Calculated properties

When SnCd2Zn3Te6 (P3m1) is calculated with rVV10, the E_form is -0.32 eV per atom.
We ran PBEsol on Ba2SrNa (P4mm) and found that its isotropic aggregate VS is 1.230 km s⁻¹ and its θD from the mean sound velocity is 109.2 K.
We ran AM05 on Ba2Cl5 (Ibam) and found that its DOS near EF (about ±0.4 eV) is 0.234 states/eV per atom.
When AgCdGaTe3 (P1) is calculated with SOGGA, the atomic volume is 30.9 Å³/atom.
We ran PBEsol on BaSr2Mg (P4/mmm) (on the lattice of BaSr2Zn) and found that its resistivity ρ at 300 K is 57.5 micro-ohm cm.
When RaS2 (C2/c) is calculated with HSE06, the calculated bandgap is 2.89 eV.
When Al2PSb (R3m) (+1.5% uniaxial strain along [0001]) is calculated with r2SCAN, the lowest optical-branch frequency at the BZ center (negative for an imaginary mode) is 48.57 cm-1.
We ran r2SCAN on Cu3Ag (I4/mmm) (remark: without LO-TO splitting) and found that its ω_max(Γ) is 224 cm-1.
When ZrS2 (zirconium disulphide) (R-3m) (-2% biaxial strain in the (0001) plane) is calculated with PBE0, the calculated minimum vertical band gap is 3.259 eV.
Experiment gives GaS (3-layer polytype, R-3m) a band gap of 2.55 eV (film, room-temperature photoluminescence). We ran TPSSh on GaS (gallium monosulfide) (R-3m) (-1.5% uniaxial strain along [0001]) and found that its calculated bandgap is 2.17 eV.
When Gd6TeO12 (R-3) is calculated with PBEsol, the largest local spin magnetic moment μ_spin is 6.835 Bohr magnetons.
We ran AM05 on LiSr2AgP2 (P-6m2) and found that its directional harmonic mean hole mass ⟨1/mh*⟩⁻¹ is 0.140 m₀.
We ran r2SCAN on Sr2Fe2OSe2F2 (I4/mmm) (at 4 GPa) and found that its largest local spin magnetic moment μ_spin is 3.417 Bohr magnetons.
We ran r2SCAN+rVV10 on SrPbO2 (Pmmn) and found that its atomic volume is 20.8 Å³/atom.
We ran r2SCAN on monoclinic tungstia (P2_1/c) (-3% uniaxial strain along [100]) and found that its longest W–X distance (X = first-shell neighbor) is 2.204 Å and its average lateral strain is 0.951 %.
When YScAlN3 (C2/m) is calculated with r2SCAN, the calculated bandgap is 0.78 eV.
When Nb5Cu (Cmmm) is calculated with optPBE-vdW, the atomic volume is 17.3 Å³/atom.
When unstrained TiCo2Al (Fm-3m) is measured, the saturation moment per atom is 0.185 μB. When Heusler TiCo2Al (+2.4% biaxial strain in the (001) plane) is calculated with TASK (remark: doubtful), the magnetic moment is 0.25 μB/atom.
When AgCu5 (Cmmm) is calculated with PET-OMat-S (machine-learned potential), the modulus of rigidity (Hill average) is 39.13 GPa, the polycrystalline Young's modulus (Hill) is 106.8 GPa, the VRH Poisson's ratio is 0.365, the longitudinal acoustic velocity (polycrystalline average) is 4.473 km s⁻¹, the isotropic aggregate VS is 2.063 km s⁻¹ and the θD from the mean sound velocity is 295.8 K.
We ran LDA on ordered Sc0.25Al0.75N (P3m1) (-1% biaxial strain in the (0001) plane) and found that its atomic volume is 11.0 Å³/atom.
We ran HSE06 on MgPbGeO4 (Pmc2_1) (remark: without LO-TO splitting) and found that its ω_max(Γ) is 592 cm-1.
We ran BEEF-vdW on HgZn5S3Se3 (P3m1) and found that its directional harmonic mean hole mass ⟨1/mh*⟩⁻¹ is 0.299 m₀.
We ran PBEsol on CaPdP2O6 (R3) and found that its ρ_calc is 3.352 g cm⁻³, its nearest-neighbor distance averaged over all atoms is 1.655 Å, its lattice constant a is 5.701 Å and its mean P-site bond distance (CN = 6) is 2.288 Å.
When MoNi2Cu (P4/mmm) (on the lattice of MoPt2Cu) is calculated with PBEsol, the ρλ along the c-axis is 11.06 10⁻¹⁶ Ω m².